First-principles data

| crystal | space group | case | observed | method | remark | result |
|---|---|---|---|---|---|---|
| Zr2CN | Pmmn | SL with (m, n) = (2, 2) | - | DFT-PBEsol | - | DOS near EF (about ±0.4 eV) 0.230 states/eV per atom; Hill shear modulus 181.7 GPa; E_Hill 439.5 GPa; Poisson's ratio from the Hill-averaged bulk and shear moduli 0.209; speed of sound (longitudinal, polycrystalline) 8.382 km/s; polycrystalline transverse sound velocity 5.082 km/s |
| Cd2Nb4TiZr | P-4m2 | SL with (m, n) = (1, 1) | - | DFT-r2SCAN | - | DOS near EF (about ±0.4 eV) 1.137 states/eV per atom |
| Cr2Mn3In | P4/mmm | - | - | WC | - | DOS near EF (about ±0.4 eV) 1.038 states/eV per atom |
| HfVSe4 | P-3m1 | 1 + 1 superlattice | - | rev-vdW-DF2 | - | DOS near EF (about ±0.4 eV) 0.498 states/eV per atom; spin polarisation of the electronic states near the Fermi level 59.50 %; largest on-site spin moment 1.211 μB |
| SnZn3Co2MgSi | P3m1 | SL with (m, n) = (2, 2) | - | vdW-DF2 | - | DOS near EF (about ±0.4 eV) 0.395 states/eV per atom |
| β-TiCu3 | - | - | - | DFT-HSE06 | - | DOS near EF (about ±0.4 eV) 0.472 states/eV per atom |
| hcp Al | P63/mmc | - | - | rSCAN | - | DOS near EF (about ±0.4 eV) 0.391 states/eV per atom |
| Ni2Ir3 | R-3m | - | - | DFT-PBEsol | - | DOS near EF (about ±0.4 eV) 1.392 states/eV per atom; spin polarisation of the electronic states near the Fermi level -5.82 %; largest on-site spin moment 0.173 μB |
| GaNi4FeMnSi | P4/mmm | SL with (m, n) = (1, 1) | - | vdW-DF-cx | - | DOS near EF (about ±0.4 eV) 0.774 states/eV per atom; spin polarisation of the electronic states near the Fermi level -38.64 %; largest on-site spin moment 3.154 μB |
| MoWIrCo | P4/mmm | 1 + 1 superlattice | - | TASK | - | DOS near EF (about ±0.4 eV) 0.564 states/eV per atom |
| Sn6TeSe | Pmmm | SL with (m, n) = (1, 1) | - | DFT-r2SCAN | doubtful | DOS near EF (about ±0.4 eV) 0.409 states/eV per atom |
| InPdPtY | P63mc | - | - | vdW-DF-C09 | - | DOS near EF (about ±0.4 eV) 0.530 states/eV per atom |
| GaCoRhMn | F-43m | - | - | DFT (LDA) | - | DOS near EF (about ±0.4 eV) 0.607 states/eV per atom; spin polarisation of the electronic states near the Fermi level 70.81 %; Hill shear modulus 94.52 GPa; E_Hill 250.2 GPa; second-order elastic constant C11 310.8 GPa; second-order elastic constant C12 199.3 GPa |
| Hf4Cr2ZnCd | Pmmm | 1 + 1 superlattice | - | r2SCAN+rVV10 | - | DOS near EF (about ±0.4 eV) 0.936 states/eV per atom |
| AlMn3Cr2 | P4/mmm | - | - | DFT-r2SCAN | - | DOS near EF (about ±0.4 eV) 0.661 states/eV per atom |
| AuPt3 | Pm-3m | - | - | DFT-r2SCAN | doubtful | DOS near EF (about ±0.4 eV) 1.059 states/eV per atom |
| Pd2CaSiP | I4mm | - | - | DFT-r2SCAN | - | DOS near EF (about ±0.4 eV) 0.411 states/eV per atom |
| Al4Y6CdMg | P4/mmm | SL with (m, n) = (1, 1) | - | HISS | - | DOS near EF (about ±0.4 eV) 0.394 states/eV per atom |
| AlCd2Rh4Ti | P4/mmm | - | - | AM05 | - | DOS near EF (about ±0.4 eV) 0.302 states/eV per atom |
| SrNiSnGe2 | I4mm | - | - | DFT-PBEsol | - | DOS near EF (about ±0.4 eV) 0.359 states/eV per atom |
| Cr2Co2SiGe | P-6m2 | 1 + 1 superlattice | - | DFT (LDA) | - | DOS near EF (about ±0.4 eV) 1.225 states/eV per atom; spin polarisation of the electronic states near the Fermi level 18.20 %; largest on-site spin moment 0.823 μB |
| Ge2Po2TeS | P-1 | SL with (m, n) = (2, 2) | - | rev-vdW-DF2 | - | DOS near EF (about ±0.4 eV) 0.378 states/eV per atom |
| SnAg2AsSe2S2 | P1 | SL with (m, n) = (2, 2) | - | DFT-PBEsol | - | DOS near EF (about ±0.4 eV) 0.360 states/eV per atom |
| USbTe | P4/nmm | - | ordered moment = 1.93 μB (tetragonal P4/nmm, single crystal, for U, magnetization) | DFT-HSE06 | - | DOS near EF (about ±0.4 eV) 0.483 states/eV per atom; spin polarisation of the electronic states near the Fermi level 67.54 %; largest on-site spin moment 2.624 μB |